When SrSnF4 (P4/nmm, no. 129) is calculated with r2SCAN+rVV10, the volume is 15.3 Å³ per atom. When Na2OsSbO6 (C2/m, no. 12) is calculated with r2SCAN meta-GGA, the volume is 11.2 Å³ per atom. When Tm4Nb2O11 (P-1, no. 2) is calculated with DFT (PBE), the volume is 12.3 Å³ per atom. We ran r2SCAN meta-GGA on Pt9Pb (I4/mmm, no. 139) and found that its volume is 16.0 Å³ per atom. We ran r2SCAN meta-GGA on Sc2Co2Sn (P4/mbm, no. 127) (no spin) and found that its volume is 16.7 Å³ per atom. We ran DFT (PBE) on Cs7GdO5 (F-43m, no. 216) and found that its volume is 42.3 Å³ per atom. In the lab, RbClO3 (R3m) shows a volume of 17.51 Å³/atom (diffraction). We ran r2SCAN+rVV10 on RbClO3 (R3m) and found that its volume is 16.5 Å³ per atom. When RbNaSiO3 (C2/m) is calculated with r2SCAN meta-GGA, the volume is 16.7 Å³ per atom. We ran r2SCAN meta-GGA on LiSrBi (F-43m) and found that its volume is 35.6 Å³ per atom. We ran r2SCAN meta-GGA on LaRhGe2 (Cmcm) and found that its volume is 20.7 Å³ per atom. We ran r2SCAN+rVV10 on Cs2AgCrI6 (P-3m1) and found that its volume is 38.9 Å³ per atom. In experiments on Mn3WO6 (R-3), the volume is 11.96 Å³/atom (diffraction). We ran r2SCAN meta-GGA on Mn3WO6 (R3, no. 146) and found that its volume is 11.3 Å³ per atom. When YCo3B2 (P6/mmm) is measured, the volume is 11.01 Å³/atom (diffraction). When YCo3B2 (P6/mmm, no. 191) is calculated with DFT (PBE), the volume is 10.9 Å³ per atom. We ran r2SCAN meta-GGA on Y2Co3In (P63/mmc, no. 194) (no spin) and found that its volume is 17.1 Å³ per atom. Experimentally, Zr2CoH5 (P4/ncc) has a volume of 8.40 Å³/atom (diffraction). We ran DFT (PBE) on Zr2CoH5 (I4cm, no. 108) and found that its volume is 8.4 Å³ per atom. When TiVMo2C4 (P-3m1, no. 164) is calculated with r2SCAN meta-GGA, the volume is 9.8 Å³ per atom.